Crystal, Space group, System, Method, Result, observed
CuHg2AlTe4, Pmn21, -3% uniaxial strain along [100], evGW@r2SCAN, theoretical min. direct gap 0.523 eV; median energy of optical excitations 3.740 eV, -
alpha-B, R-3m, +0.8% biaxial strain in the (11-20) plane, PBE0, theoretical min. direct gap 3.149 eV, "B (amorphous): smallest direct gap = 2.08 eV (298 K, onset of direct absorption, tentative assignment, 0.37 um film, optical absorption)"
Zn2SSe, P3m1, -, HSE06, theoretical min. direct gap 2.434 eV, -
BiNbO4 (bismuth orthoniobate), "C2/c, No. 15", -1.5% biaxial strain parallel to (010), PBEsol, theoretical min. direct gap 2.589 eV, "unstrained BiNbO4 (P-1): band gap = 3.36 eV (powder, diffuse reflectance)"
CsK2TlCl4, "P2/m, No. 10", -, HSE06, theoretical min. direct gap 5.010 eV; median energy of optical excitations 10.03 eV, -
C6H12Te2, "P-1, No. 2", cell parameters taken from C6H12Se2, HSE06+D3, theoretical min. direct gap 1.960 eV, -
MgAl10O16, "R3m, No. 160", "ε_[1-100] = +0.8%, uniaxial", HSE06, "theoretical min. direct gap 6.665 eV; E(ε) − E(0) 0.540 meV atom⁻¹; uniaxial stress (+ tensile, − compressive) 2.601 GPa", -
Ca2BiTaO6, "Fm-3m, No. 225", -, PBEsol, theoretical min. direct gap 1.718 eV, -
MgCu2TiS4, "I-4, No. 82", -, PBEsol+SOC, theoretical min. direct gap 1.278 eV, -
GaSe2, "P1, No. 1", -, DD-r2SCANH, theoretical min. direct gap 1.583 eV, -
CdZnSSe, "P6_3mc, No. 186", -, HSE06, theoretical min. direct gap 2.246 eV; median energy of optical excitations 6.857 eV, "Cd0.5Zn0.5S0.5Se0.5 (wurtzite, P63mc): band gap = 2.43 eV (film, 300 K, optical transmission)"
CdPb4S5, "I4/mmm, No. 139", cell parameters taken from CdPb4Se5, r2SCAN, theoretical min. direct gap 1.471 eV, -
CsBe4As3, P4/mmm, -, HSE06, theoretical min. direct gap 1.394 eV, -
ordered GeSe0.75Te0.25, "Pm, No. 6", -, evGW0@r2SCAN, theoretical min. direct gap 0.998 eV, -
SnGeSi6, I-4, "+2.4% biaxial strain in the (100) plane, other dimensions held", PBEsol, theoretical min. direct gap 0.449 eV, -
HfSn2S2Se4, "Cm, No. 8", "ε_[010] = +2.4%, uniaxial", HSE06+D3, "theoretical min. direct gap 1.626 eV; E(ε) − E(0) 5.061 meV atom⁻¹; uniaxial stress (+ tensile, − compressive) 2.466 GPa", -
Sr3WO6 (tristrontium tungstate), "C2/m, No. 12", -1% biaxial strain parallel to (010), HSE06, theoretical min. direct gap 4.638 eV; directional harmonic mean hole mass ⟨1/m_h*⟩⁻¹ 2.605 mₑ; E(ε) − E(0) 2.286 meV atom⁻¹; mean in-plane stress σ_∥ (positive = tensile) -2.300 GPa, -
wurtzite carborundum, -, initial structure: wurtzite, WC, theoretical min. direct gap 3.843 eV, "SiC (3C, F-43m): smallest direct gap = 5.8 eV (X5v-X1c critical point transition, assigned with band calculation, reflectivity)"
ZnBH5, "C2/c, No. 15", -, r2SCAN, theoretical min. direct gap 2.933 eV, -
Ba6MoWO12, R-3, -, DD-PBE0, theoretical min. direct gap 4.643 eV, -
C5FeO5, C2/c, -1% biaxial strain in the (001) plane, r2SCAN+rVV10, theoretical min. direct gap 3.869 eV, -
HgZn3SSe3, "Cm, No. 8", "+2.4% (001) biaxial strain, out-of-plane dimension fixed", HSE06, theoretical min. direct gap 1.464 eV, -
N (elemental nitrogen), "C222_1, No. 20", -, r2SCAN+D3(BJ), theoretical min. direct gap 7.843 eV, "N2 (Pa-3): optical gap = 8.5 eV (film, 6 K, VUV absorption)"
PbNb6O16, "Amm2, No. 38", -, r2SCANh, theoretical min. direct gap 3.437 eV, -